Simulation summary

calcium lead sulfide (CaPbS2) (R-3m) was studied in PBEsol, where its calculated band gap equals 1.61 eV. Within PBEsol, the (001) face of PdSeS (P2_1/c) (8.7 Å film) is found to have a mean distance to the nearest neighbour of 2.267 Å, a distance between the film's outermost nuclei of 7.738 Å and a shortest distance between two atoms of 2.044 Å. ordered Hf0.75Zr0.25NbN2 (P-6m2) was studied in PET-MAD-S 1.6 (machine-learned potential), where its bulk modulus equals 238 GPa. the Mg-La-Ni compound MgLa2Ni2 (P4/mbm) was studied in PBE, where its density of states within about 0.4 eV of the Fermi level equals 0.768 states/eV per atom. The (11-20) face of ordered InP0.5As0.5 (P3m1) (8.4 Å film) was studied in LDA, where its surface energy equals 0.61 J/m2. The (101) surface of Bi2O2Te (I4/mmm) (7.6 Å film) was studied in PBEsol, where its electron affinity equals 3.20 eV. When Li3PO4 (Pmn21) is measured, the volume is 9.72 Å³/atom (diffraction). Within PBEsol, beta-Li3PO4 (Pmn21) is found to have a volume of 9.6 Å³/atom. Within PBE, the (100) face of ordered SrHf0.5Ti0.5O3 (I4/m) (5.6 Å film) (remark: doubtful: it includes the strain energy of another functional's geometry) is found to have a surface energy of 0.96 J/m2.